{"compound": "tetragonal Ni2(AsO4)Cl", "space_group": "I41/amd, no. 141", "method": "r2SCAN+U", "density [g/cm³]": 4.50, "energy above competing phases [meV/atom]": 96}
{"compound": "trigonal Ti2Nb3Al(01-12) surface", "space_group": "P-3m1, no. 164", "method": "r2SCAN", "surface energy [J/m2]": 2.11}
{"compound": "cubic TlBa2NbO6(331) surface", "space_group": "Fm-3m, no. 225", "method": "r2SCAN", "remark": "may be polar", "surface energy [J/m2]": 1.05}
{"compound": "Zn2GeSe4", "space_group": "I-42m", "method": "r2SCAN+rVV10", "magnetic moment [μB/atom]": 0.00}
{"compound": "rhombohedral Li2Sc2HfC2O2", "space_group": "R-3m, no. 166", "method": "r2SCAN", "shear modulus [GPa]": 119, "Young's modulus [GPa]": 284}
{"compound": "cubic CaAu5", "space_group": "F-43m, no. 216", "method": "r2SCAN", "volume [Å³/atom]": 19.7}
{"compound": "C15 YFe2", "space_group": "Fd-3m", "system": "double counting: fixed, bands: r2scan, kelvin: 600, wavelength: 5000", "method": "r2SCAN+DMFT at 600 K with a fixed double counting", "paramagnet's gap in DMFT's optics [eV]": 0.0, "reflectance at 5000 nm by DMFT [%]": 83, "absorption coefficient at 5000 nm by DMFT [per μm]": 26.9, "weight of the conductivity under 0.5 eV by DMFT, as a share of the bands' [%]": 101, "solar absorptance of a flat surface by DMFT [%]": 36, "daylight transmittance of a metal's 10 nm film by DMFT [%]": 21}
{"compound": "Li4PbTe3", "space_group": "R-3m", "system": "(10-17) surface", "method": "r2SCAN+rVV10", "surface energy [J/m2]": 0.40}
{"compound": "rhombohedral Bi2Po5", "space_group": "R-3m, no. 166", "method": "r2SCAN+D4", "density [g/cm³]": 9.57, "energy above competing phases [meV/atom]": 79, "states at Fermi level [per eV per atom]": 0.57}
{"compound": "orthorhombic CdSc2O4", "space_group": "Pnma, no. 62", "method": "HSEsol", "calculated least direct gap [eV]": 4.41, "density [g/cm³]": 5.57, "energy above competing phases [meV/atom]": 70}
{"compound": "tetragonal CoGa3", "space_group": "P42/mnm, no. 136", "method": "r2SCAN", "formation energy [eV/atom]": -0.19, "measured": "formation enthalpy -117.6 kJ/mol (powder, 298 K, direct synthesis calorimetry)"}
{"compound": "hexagonal ScTi2B6(0001) surface", "space_group": "P6/mmm, no. 191", "method": "r2SCAN", "surface energy [J/m2]": 3.88}
{"compound": "cubic BaF2", "space_group": "Fm-3m, no. 225", "method": "r2SCAN", "shear modulus [GPa]": 26, "Young's modulus [GPa]": 67, "measured": "shear modulus 25.5 GPa (fluorite, 298 K, Hill average, pulse superposition), Young's modulus 65.3 GPa (single crystal, in the (111) plane, from single-crystal elastic compliances)"}
{"compound": "TlNbO2F2", "space_group": "P31m", "method": "r2SCAN+rVV10", "formation energy [eV/atom]": -2.74}
{"compound": "orthorhombic AgCd3(201) surface", "space_group": "Pmmn, no. 59", "method": "r2SCAN", "work function [eV]": 4.13}
{"compound": "tetragonal KBa2Nb4O12", "space_group": "I4/mmm, no. 139", "method": "r2SCAN", "magnetic moment [μB/atom]": 0.00}